First-principles data

r²SCAN+rVV10 gives Al2TiTe5 [C2/m] (remark: the magnetic order is undecided) a highest magnetic moment on any atom of 0.27 Bohr magnetons, a μ_0M_s of 0.01 T, an absolute DOS spin polarization at EF of 72 % and a lowest energy among non-FM spin configurations, referenced to FM of 0.0 meV per magnetic atom. r2SCAN predicts that the (100) surface of BaZrF6 [Fm-3m] has a surface energy σ of 0.24 J/m². r²SCAN+rVV10 predicts that CoZnPF [P4/nmm] (remark: the magnetic order is undecided) has a total magnetic moment per atom of 0.05 μ_B/atom. r²SCAN+U predicts that MoAsO4 [#33] has a ρ of 4.96 g/cm3 and a decomposition energy (negative if stable) of 48 meV per atom. r²SCAN+rVV10 gives Ge4S7F2 [C2] an E_f of -0.80 eV atom⁻¹. HSE06 gives TcLa2O5 [#14] an E_f of -2.87 eV atom⁻¹. r²SCAN+DMFT at 600 K with a fixed double counting, paramagnetic predicts that Pd4MnB [#65] (double counting: fixed, bands: r2scan, kelvin: 600) has a paramagnetic DMFT band gap of 0.0 eV, a largest long-lived local moment along one axis in paramagnetic DMFT of 4.25 Bohr magnetons and a maximum DMFT instantaneous local moment √⟨m_z²⟩ of 4.31 Bohr magnetons. r2SCAN predicts that GaCoCr2 [#10] has an atomic volume of 12.6 Å³/atom. r2SCAN gives CsClO4 [P4/n] a calculated direct gap Eg^dir of 6.76 eV. r2SCAN predicts that NbLi2O3 [#71] has an E_f of -2.54 eV atom⁻¹. r2SCAN gives Y2Sr3Sb4 [#15] a ρ of 5.25 g/cm3, a decomposition energy (negative if stable) of -2 meV per atom and an E_coh of 3.97 eV atom⁻¹. r2SCAN gives the (001) surface of BaLa3Y2ScHfO12 [P1] (remark: may be polar) a surface energy σ of 1.18 J/m². r2SCAN gives VSi19CN29H10 [#1] an E_f of -1.00 eV atom⁻¹. r2SCAN gives Ir2YO6 [#162] an E_f of -1.66 eV atom⁻¹. r2SCAN predicts that AuBa2 [#123] has an atomic volume of 48.2 Å³/atom. r²SCAN+D4 predicts that the (0001) surface of Ge3As2Se6 [R-3m] has a surface energy σ of 0.13 J/m². PBEsol gives Sc27WIn6Al20 [Pm-3m] a bulk modulus of 83 GPa. r²SCAN+rVV10 gives MoLa3As5 [#129] a total magnetic moment per atom of 0.00 μ_B/atom. r²SCAN+rVV10 gives BiPd [#194] (non-spin-polarized) an atomic volume of 23.6 Å³/atom. Measurements on BiPd (Cmc21) find a volume of 20.90 Å³/atom (diffraction). r2SCAN gives Yb2LaN3 [#194] a total magnetic moment per atom of 0.00 μ_B/atom. PBEsol+DMFT at 600 K, paramagnetic gives TiTa3N4 [Pm-3m] a DMFT mass enhancement of 1.07, a γ per formula unit (DMFT) of 8.6 mJ/(mol K²), a maximum DMFT instantaneous local moment √⟨m_z²⟩ of 1.46 Bohr magnetons, a largest long-lived local moment along one axis in paramagnetic DMFT of 0.11 Bohr magnetons and a paramagnetic DMFT band gap of 0.0 eV. r2SCAN gives Zn2Ti3O8 [Cmce] a ρ of 4.51 g/cm3, a decomposition energy (negative if stable) of 111 meV per atom and an E_coh of 5.77 eV atom⁻¹. When ZnTi1.5O4 (alloy, spinel, Fd-3m) is measured, the density is 4.52 g/cm³ (X-ray density). r2SCAN gives the GaCo3V3Ge2(11-21) surface [#189] a surface energy σ of 1.88 J/m². derived from G0W0@HSE06 gives PtBaI4 [#140] (start: HSE06) a G0W0 correction to the HSE06 band gap of 0.90 eV. r2SCAN predicts that InMgF5 [#15] has a modulus of rigidity (G) of 42 GPa and an elastic modulus of 109 GPa. r2SCAN gives Al2Se3 [R-3c] a calculated direct gap Eg^dir of 2.02 eV. In experiments on Al2Se3 (defect wurtzite, P63mc), the band gap is 3.1 eV (300 K). r2SCAN gives the (311) surface of TiTaMn6 [Fm-3m] a surface energy σ of 1.97 J/m². r2SCAN gives Ga2La2BaAs4 [#2] an E_f of -1.19 eV atom⁻¹. r²SCAN+rVV10 predicts that GaZnSi2P4 [#166] has an atomic volume of 15.7 Å³/atom. r2SCAN predicts that Co7Si [#225] has a bulk modulus of 204 GPa. r²SCAN+rVV10 predicts that BiBaCs [#129] has a ρ of 4.93 g/cm3 and an E_coh of 2.74 eV atom⁻¹. r²SCAN+DMFT at 600 K with a fixed double counting, paramagnetic predicts that FeYBC [#26] (double counting: fixed, bands: r2scan, kelvin: 600) has a paramagnetic DMFT band gap of 0.0 eV, a largest long-lived local moment along one axis in paramagnetic DMFT of 0.90 Bohr magnetons and a maximum DMFT instantaneous local moment √⟨m_z²⟩ of 1.97 Bohr magnetons.